| formula | space group | expt. | functional | bulk modulus [GPa] |
|---|---|---|---|---|
| P13 Se11 Zr12 | Pmm2, #25 | - | r²SCAN+rVV10 | 115 |
| Bi2 Ga1 Ni3 | R3̄m, #166 | - | DFT-r2SCAN | 110 |
| D023 ZrAl3 | I4/mmm | - | DFT-r2SCAN | 110 |
| B-Ta2O5 | C2/c | - | DFT-r2SCAN | 139 |
| Mg2SiO4 | Fd-3m | bulk modulus = 185 GPa (ringwoodite, 298 K, adiabatic) | DFT-r2SCAN | 192 |
| CaNd2N2Se | P63/mmc | - | DFT-r2SCAN | 98 |
| α-PbO2-type magnesium fluoride | - | bulk modulus = 69 GPa (α-PbO2 type) | DFT-r2SCAN | 102 |
| double perovskite Ba2MgWO6 | Fm-3m | bulk modulus = 137 GPa (powder, high-pressure equation of state) | DFT-r2SCAN | 136 |
| lutetium oxyfluoride | F4̄3m, #216 | - | DFT-r2SCAN | 170 |
| Os2 Si1 Ti1 | Fm3̄m, #225 | - | DFT-r2SCAN | 299 |
| Ga1 Li1 N4 Si2 | Pm, #6 | - | DFT-r2SCAN | 187 |
| CuMg2O2F | R-3m | - | DFT-r2SCAN | 99 |